First-principles data

Q: What does DD-r²SCANH give for ScAlN2 [P4/mmm] (-0.8% (001) biaxial strain)?
A: The calculated minimum direct energy gap is 1.743 eV.

Q: What does HSEsol give for Na3PSe4 [Pmn21] (fixed Ag3PSe4 cell)?
A: The calculated minimum direct energy gap is 2.387 eV.

Task: estimate the HSE06 result for Na2CaCd2Te4 [C2/m].
Answer: calculated minimum direct energy gap 1.947 eV and hole eff. mass (directional harmonic avg.) 0.465 m_e

Task: estimate the HSE06 result for CdZn3O4 [Amm2] (fixed MgZn3O4 cell).
Answer: calculated minimum direct energy gap 1.995 eV
Measurements on CdZn3O4 (alloy, P63mc) find a band gap of 2.46 eV (film, near-band-edge luminescence).

Task: estimate the HSEsol result for Be2Cd3STe4 [Imm2] (at 4 GPa).
Answer: calculated minimum direct energy gap 1.884 eV

Task: estimate the GW (G0W0 from HSE06) result for α-AgAlO2 (-1.5% (10-10) biaxial strain).
Answer: calculated minimum direct energy gap 4.011 eV

Q: What does r2SCAN give for CdMgSTe [Pmm2] (-2.25% biaxial strain in the (100) plane, other dimensions held)?
A: The calculated minimum direct energy gap is 1.508 eV.

Q: What does DSH give for cubic BAs [F-43m]?
A: The calculated minimum direct energy gap is 4.205 eV.
In experiments on BAs (F-43m), the smallest direct gap is 4.12 eV (298 K, ellipsometry).

Task: estimate the GW (G0W0 from PBE) result for LiBiS2 [R-3m] (+1.5% (0001) biaxial strain).
Answer: calculated minimum direct energy gap 1.894 eV

Q: What does r2SCAN give for BaCaS2 [R-3m]?
A: The calculated minimum direct energy gap is 2.944 eV.

Task: estimate the PBEsol0 result for tetragonal ZrO2 (applied [100]–[001] shear of +4.5%).
Answer: calculated minimum direct energy gap 6.512 eV
When ZrO2 (tetragonal, P42/nmc) is measured, the smallest direct gap is 5.87 eV (film, nanostructure, 5 nm layers in Al2O3 nanolaminate, Al2O3 absorption subtracted, optical transmission and reflection).

Task: estimate the r2SCAN result for wurtzite MgSe [P63mc] (+1.2% biaxial strain in the (11-20) plane).
Answer: calculated minimum direct energy gap 3.283 eV
In experiments on unstrained MgSe (zincblende, F-43m), the band gap is 4.0 eV.

Q: What does r²SCAN+D3(BJ)-ATM give for In2Ga3P4Sb [R3m] (-1.6% (0001) biaxial strain) (remark: doubtful: the gap is so narrow that the bands may be crossed or inverted)?
A: The calculated minimum direct energy gap is 0.037 eV.

Task: estimate the HSE06 result for Sc3AlN4 [C2/m] (-0.75% biaxial strain in the (001) plane).
Answer: calculated minimum direct energy gap 2.457 eV

Task: estimate the mBJ result for ZnGa2Te4 [P-42m].
Answer: calculated minimum direct energy gap 1.335 eV
As measured, ZnGa2Te4 (defect chalcopyrite, I-4) has a band gap of 1.35 eV (298 K, structure assignment uncertain).

Task: estimate the r2SCAN result for alpha-SnS [Pnma] (-3.6% biaxial strain in the (010) plane).
Answer: calculated minimum direct energy gap 1.243 eV
In the lab, unstrained SnS (orthorhombic, Pnma) shows a smallest direct gap of 1.3 eV.

Q: What does DD-r²SCANH give for BaTa2O6 [P-31m] (-0.8% (0001) biaxial strain)?
A: The calculated minimum direct energy gap is 7.270 eV.
In experiments on unstrained BaTa2O6 (tetragonal, P4/mbm), the band gap is 3.8 eV.

Task: estimate the TASK result for BaCaCdTe3 [Cmcm].
Answer: calculated minimum direct energy gap 2.741 eV

Task: estimate the HSE06 result for Cd4Hg2S4TeSe [P1] ((001) in-plane biaxial strain of +4.5%, no out-of-plane cell relaxation).
Answer: calculated minimum direct energy gap 0.935 eV

Task: estimate the PBEsol result for Pb4Zr3O10 [I4/mmm] (on the lattice of Ba4Zr3O10).
Answer: calculated minimum direct energy gap 2.060 eV

Q: What does HSEsol give for Na2CuSbS4 [I-42m]?
A: The calculated minimum direct energy gap is 1.923 eV.

Task: estimate the evGW0@r²SCAN result for Ba2Te2SeS [P1] (+2.4% biaxial strain in the (001) plane).
Answer: calculated minimum direct energy gap 2.294 eV

Task: estimate the r²SCAN+D3(BJ) result for GeSe2 [C222].
Answer: calculated minimum direct energy gap 0.544 eV
Measurements on GeSe2 (P21/c) find a band gap of 2.5 eV (crystalline).

Q: What does PBEsol give for Mg6ZnO7 [I4/mmm] (+2.4% (110) biaxial strain)?
A: The calculated minimum direct energy gap is 3.352 eV.